EAM (force field) predicts that Fe3 Ni5 Pt4 (Pmmm) has a V/N of 12.0 Å^3/atom. DFT (PBEsol) gives C1 Se6 Sn2 (C222) a V/N of 33.0 Å^3/atom. DFT (LDA) predicts that Na2S (P63/mmc) has a V/N of 19.0 Å^3/atom. When Na2S (Fm-3m) is measured, the volume is 23.39 Å³/atom (diffraction). DFT (PBE) gives Al1 Ga1 O6 Sc2 (R3) (+3.6% isotropic strain within the (0001) plane) a V/N of 11.0 Å^3/atom. rVV10 predicts that O2 Pb1 Sn1 (Cmc2<sub>1</sub>) has a V/N of 18.8 Å^3/atom. DFT (r2SCAN) predicts that B-Ta<sub>2</sub>O<sub>5</sub> (C2/c) (+2.4% isotropic strain within the (001) plane) has a V/N of 12.4 Å^3/atom. In experiments on unstrained Ta2O5 (Pmmm), the volume is 12.73 Å³/atom (diffraction). rev-vdW-DF2 gives Mo1 S4 V1 (P-6m2) a V/N of 17.4 Å^3/atom. PET-OMAD-S+D3(BJ) (machine-learned potential) gives BaCaTi2O6 (Fm-3m) a V/N of 11.7 Å^3/atom. DFT (PBEsol) gives Ge1 In2 S2 Te2 (I-4m2) a V/N of 25.9 Å^3/atom. SevenNet-0 (machine-learned potential) gives Cu1 O2 Zn1 (P3m1) a V/N of 12.1 Å^3/atom. SevenNet-l3i5 (machine-learned potential) gives Cd1 In1 Li2 (Fm-3m) a V/N of 18.8 Å^3/atom. DFT (r2SCAN) predicts that La3 Tl1 (Pm-3m) (-2.4% isotropic strain within the (001) plane) has a V/N of 31.8 Å^3/atom. In experiments on unstrained La3 Tl1 (Pm-3m), the volume is 33.75 Å³/atom (diffraction). optB86b-vdW predicts that Mg1 O1 S1 (R3m) (+0.8% isotropic strain within the (0001) plane) has a V/N of 14.7 Å^3/atom. PET-OMat-S (machine-learned potential) predicts that SiGe5N8 (Pm) has a V/N of 12.3 Å^3/atom. PBE+U gives K3 Mn1 Na1 O4 (C2/c) a V/N of 20.0 Å^3/atom. PET-OMat-S (machine-learned potential) gives BaAl4 (I4/mmm) a V/N of 23.8 Å^3/atom.